Calculations on Au₃CuY₂Mg₂ [#107] with vdW-DF yield a formation enthalpy of -0.60 eV/atom.

With DFT-PBEsol, we obtain for InCu₂ [#15] (+2.4% biaxial strain in the (010) plane) a density of states N(E) averaged over approximately E_F ± 0.2 eV of 0.282 states/eV per atom, a strain energy E_s of 7.541 meV/atom and an average in-plane stress (σ_xx + σ_yy)/2 (tensile > 0) of 3.214 GPa.

With hybrid DFT (HSE06), we obtain for InCr₂B [#194] (remark: doubtful) a formation enthalpy of 0.39 eV/atom.

With r2SCAN+D3(BJ), we obtain for Ti₂HfS₆ [#148] (on the lattice of HfZr2S6) (remark: doubtful) an average nearest-neighbor distance of 2.435 angstrom.

With DFT-PBEsol, we obtain for SnZnCa [#129] a mean atomic volume of 23.8 Å3/atom. As measured, SnZnCa (P63mc) has a volume of 23.86 Å³/atom (diffraction).

With DFT-PBEsol, we obtain for Al₂In₃AsSb₄ [#160] (+2% biaxial strain in the (10-10) plane) a mean atomic volume of 31.8 Å3/atom.

With DFT-PBEsol, we obtain for AuMgSrGe₂ [#119] a mean atomic volume of 21.2 Å3/atom.

With DFT (r2SCAN), we obtain for Pd₃Ca₂Si [#166] (+1% biaxial strain in the (11-20) plane) (remark: without LO-TO splitting) a top zone-centre optical mode of 258 1/cm.

Calculations on Ga₄InMgS₈ [#216] (-3% uniaxial strain along [111], other dimensions held) with MVS yield a calculated VBM–CBM gap of 0.00 eV.

Calculations on HfZrTiS6 [Cm] with r2SCAN+D3(BJ) yield a formation enthalpy of -1.77 eV/atom.

Calculations on BiNO2F6 [Cmmm] (at 1.5 GPa) with HSEsol yield a calculated VBM–CBM gap of 5.18 eV.

Calculations on β-iron monoboride with OFR2 yield a net magnetic moment μ of 0.71 μB/atom. When it is measured, the net moment is 0.55 μB/atom (from magnetic isotherms, on a polycrystal).